Computed values

- Pb4SSeTe2 (Pm): r2SCAN+rVV10 (remark: doubtful) average electron effective mass 0.95 m_0
- Sr₂CaCo₃Si₆ (C2/m, monoclinic): PBEsol+DMFT long-time d-shell moment in the paramagnet (maximum over sites) 0.191 Bohr magnetons, max. d-shell μ_inst 1.309 Bohr magnetons, ratio of the quasiparticle effective mass to the band mass 1.247
- Be₂Hg₅Te₇ (R3m, rhombohedral): GGA-PBEsol (remark: without LO-TO splitting) ω_max(Γ) 479 cm^-1
- InGa₂AlP₄ (P4̄m2, tetragonal): HSE calculated bandgap 2.2 eV
- CrGeSTe (R-3m): BLYP DOS within ~0.2 eV of EF 0.320 states/eV per atom, spin polarization around the Fermi energy 99.37 %, highest spin moment of any atom 3.688 Bohr magnetons
- HfGeO4 (Cmmm), +1% biaxial strain in the (001) plane: WC cell volume per atom 11 Å³/atom [observed: unstrained HfGeO4 (I41/a): volume 10.34 Å³/atom (diffraction)]
- ZrTiAg (I4mm), +1% uniaxial strain along [100]: EAM (force field) strain energy 0.309 meV per atom, uniaxial stress (tension positive) 0.478 GPa
- Ba₂Ag₅BiS₆ (C2/m, monoclinic): BEEF-vdW formation energy per atom -0.8 eV per atom
- Ba₂Sc₂Ag₂Te₅Se (Amm2, orthorhombic): r²SCAN formation energy per atom -1.4 eV per atom
- Zr₅Nb₃ (P4/mmm, tetragonal): r²SCAN formation energy per atom 0.1 eV per atom
- Ba2MnO3 (Immm), on the lattice of Sr2MnO3: GGA-PBEsol (remark: without LO-TO splitting) ω_max(Γ) 591 cm^-1
- Ba₂GaSbO₆ (Fm3̄m, cubic): r2SCAN+D3(BJ) (remark: doubtful) mean high-frequency relative permittivity 4.510, zero-frequency electronic refractive index (directional average) 2.124
- Ca₃MgAs₂N₆ (P1, triclinic): r²SCAN formation energy per atom -0.7 eV per atom
- Ni₂SeO (Fmmm, orthorhombic): r2SCAN+rVV10 DOS within ~0.4 eV of EF 0.655 states/eV per atom
- Li₂PdSb (F4̄3m, cubic): r²SCAN density 6.299 g cm⁻³, average nearest-neighbor distance ⟨dNN⟩ 2.747 Å, unit-cell edge length a 6.343 Å, average nearest-neighbor distance at the 8-coordinate Pd site 2.747 Å
- ordered Mg₀.₅Cd₀.₅Se (R3m, rhombohedral), using the MgZnSe₂ cell parameters: HSE calculated minimum vertical band gap 2.641 eV
- ZrRuSi (Pnma, orthorhombic): GGA-PBEsol cell volume per atom 16 Å³/atom [observed: ZrRuSi (P-62m): volume 15.78 Å³/atom (diffraction)]
- TiWCu (P4/nmm, tetragonal), biaxial ε∥ = +1.2%, (110) plane: GGA-PBEsol DOS within ~0.2 eV of EF 0.530 states/eV per atom, ħω_p (directional average) 4.444 eV, ρ0λ averaged over transport directions 11.52 10⁻¹⁶ Ω m², strain energy 4.323 meV per atom, mean in-plane normal stress in the tension-positive convention 3.950 GPa
- WMoN (P4/nmm, tetragonal), using the VMoN cell parameters: r²SCAN DOS within ~0.2 eV of EF 0.434 states/eV per atom
- V2Al (Cmcm), +2% biaxial strain in the (010) plane: HSE (remark: without LO-TO splitting) ω_max(Γ) 383 cm^-1
- PNO₂F₆ (C2/m, monoclinic): r2SCAN+D3(BJ) calculated minimum vertical band gap 4.168 eV
- ordered Hf₀.₅Ti₀.₅Al (P4/mmm, tetragonal), +4.5% shear, axes [001] and [110]: HSE (remark: without LO-TO splitting) ω_max(Γ) 325 cm^-1
- MgBiSbF12 (P1), +3% biaxial strain in the (001) plane: HSE06+D3(BJ) calculated minimum vertical band gap 5.264 eV, strain energy 4.009 meV per atom, mean in-plane normal stress in the tension-positive convention 1.492 GPa
- TlHCl (I4/mmm): GGA-PBEsol (remark: doubtful: two programs disagree under PBEsol) hole eff. mass (directional harmonic avg.) 0.803 m_0
- zinc-blende InBi: HISS calculated bandgap 0.0 eV
- ordered WS₁.₇₅Se₀.₂₅ (Cm, monoclinic): GFN1-xTB (tight binding) (remark: doubtful: it relaxed to a cell whose proportions differ from the given one's by over 8%) cell volume per atom 17 Å³/atom
- Y₂PdGe (Amm2, orthorhombic): AM05 (remark: doubtful: it includes the strain energy of another functional's geometry) formation energy per atom -0.9 eV per atom
- MgZr₂Rh (P4mm, tetragonal): HSE C13 66.89 GPa, C33 124.6 GPa, C44 67.33 GPa, Poisson's ratio from the Hill-averaged bulk and shear moduli 0.258, isotropic aggregate VP 5.136 km s⁻¹, transverse sound velocity vt of the polycrystalline aggregate 2.934 km s⁻¹
- VAu3 (P4/nmm): HISS calculated bandgap 0.0 eV
- Pb₂C (I4̄m2, tetragonal): optB88-vdW DOS within ~0.2 eV of EF 0.548 states/eV per atom
- Ba₃Lu₂S₆ (I4/mmm, tetragonal): vdW-DF2 cell volume per atom 32 Å³/atom
- ordered Hf₀.₅Zr₁.₅Ni (P4mm, tetragonal): AM05 cell volume per atom 18 Å³/atom